Computed values

Calculations on Ta2WIr (Fm-3m, no. 225) with SevenNet-0 (machine-learned potential) yield a shear modulus (Hill average) of 12.32 GPa, a Young's modulus (Hill average) of 36.38 GPa, an elastic constant C11 of 266.8 GPa, an elastic constant C12 of 258.4 GPa, an elastic constant C44 of 24.42 GPa and a Poisson's ratio (Hill average) of 0.477.
With SG4, we obtain for Nb5Cu (Cmmm, no. 65) (at the lattice parameters of V5Cu) a density of states within about 0.2 eV of the Fermi level of 0.777 states/eV per atom.
With HSE06, we obtain for Si2S3O (C2, no. 5) (+2% (010) biaxial strain) a calculated band gap of 4.48 eV.
With PBEsol, we obtain for TiCrRu5Ir (Amm2, no. 38) an energy of formation of -0.13 eV/atom.
With LDA, we obtain for TiZr2Mo (Fm-3m) an elastic constant C44 of 14.62 GPa, a Poisson's ratio (Hill average) of 0.436, a longitudinal speed of sound in a polycrystal of 4.650 km/s, a transverse speed of sound in a polycrystal of 1.563 km/s and an elastic Debye temperature of 201.7 K.
With HSE06+D3, we obtain for ScBrI2 (C2/m, no. 12) a volume of 36.5 Å³/atom.
Calculations on ZnCo3Al2 (P4/mmm, no. 123) with AM05 yield an energy of formation of -0.44 eV/atom.
Calculations on NaBaCaAgBr6 (R3, no. 146) with PBEsol yield a volume of 31.6 Å³/atom.
Calculations on ordered Ti2Mg0.5Cd0.5 (Cmmm, no. 65) with HSEsol yield a volume of 17.8 Å³/atom.
With r2SCAN, we obtain for VMo2Co9 (P-3m1, no. 164) an energy of formation of 0.13 eV/atom.
Calculations on Pb2SnSe3 (Imm2, no. 44) with PBEsol (remark: without LO-TO splitting) yield a top optical phonon of 126 cm-1.
Calculations on Au2In5Sn3 (P1, no. 1) with PBEsol yield a bulk modulus of 60 GPa.
Calculations on SrCu2O3 (Pmmn, no. 59) (uniaxially strained by -1.5% along [001], zero transverse strain) with r2SCAN yield a calculated band gap of 0.00 eV.
Calculations on K2CdBrCl3 (Cm) with HSE06 yield a calculated band gap of 4.71 eV.
With r2SCAN, we obtain for TaWRu4Rh2 (P4/mmm) an energy of formation of -0.24 eV/atom.
Calculations on IrAgCu2 (P4/mmm, no. 123) (under an applied pressure of 10 GPa) with PET-OMat-S (machine-learned potential) (remark: without LO-TO splitting) yield a top optical phonon of 248 cm-1.
With MACE-MPA-0 (machine-learned potential), we obtain for InAlPSb (R3m) (+1.2% uniaxial strain along [1-100]) (remark: without LO-TO splitting) a top optical phonon of 403 cm-1.
With GW (G₀W₀@PBE), we obtain for BSF (P21/m, no. 11) a calculated band gap of 5.30 eV.
Calculations on ordered Ga0.4Sc0.4Al0.2N (R3m, no. 160) (under an applied pressure of 12 GPa) with PBEsol yield a static permittivity of 36.7.
Calculations on Ag2HgPbSe2Te2 (Fmm2) with HSE06 yield a calculated band gap of 0.00 eV.
Calculations on VWMo2Si8 (Pmmm, no. 47) with PBEsol yield a density of states within about 0.4 eV of the Fermi level of 0.255 states/eV per atom, a shear modulus (Hill average) of 168.8 GPa, a Young's modulus (Hill average) of 400.8 GPa, a Poisson's ratio (Hill average) of 0.187, a longitudinal speed of sound in a polycrystal of 7.985 km/s and a transverse speed of sound in a polycrystal of 4.954 km/s.
With r²SCAN+D3(BJ)-ATM, we obtain for InTaTe4 (P2/c) an energy of formation of -0.24 eV/atom.
With EAM (force field), we obtain for Pt7Pd (Fm-3m, no. 225) a volume of 15.0 Å³/atom.
Calculations on MoRu5Al4 (P4/mmm) with r2SCAN yield a density of states within about 0.2 eV of the Fermi level of 0.721 states/eV per atom.
With r²SCAN+D3(BJ), we obtain for ordered Sr0.5Ca0.5I2 (P2/m, no. 10) (-2% (100) biaxial strain) a volume of 42.1 Å³/atom.
With r2SCAN, we obtain for CsRbTeF6 (P3, no. 143) an energy of formation of -2.65 eV/atom.
With BEEF-vdW, we obtain for ordered Na1.5Li0.5Se (P-4m2, no. 115) a calculated band gap of 2.30 eV.
Calculations on NaIrTe2 (P-3m1, no. 164) with r2SCAN yield an energy of formation of -0.62 eV/atom.
Calculations on K2H6GeO6 (R-3, no. 148) with r2SCAN yield a calculated band gap of 5.05 eV.
With HSE06, we obtain for PbHg3Se2Te2 (Cm) a calculated smallest direct gap of 0.764 eV.
Calculations on K2SCl6 (Fm-3m) with PBEsol yield a hole mass (harmonic mean over directions) of 1.857 m_e, a shear modulus (Hill average) of 8.81 GPa, a Young's modulus (Hill average) of 22.31 GPa, an elastic constant C11 of 24.62 GPa and an elastic constant C12 of 11.60 GPa.
With r²SCAN+D3(BJ), we obtain for ordered Mg0.5Zn0.5O (P-3m1, no. 164) a calculated band gap of 2.59 eV. Experimentally, Mg0.5Zn0.5O (alloy, P63mc) has a band gap of 4.5 eV (film).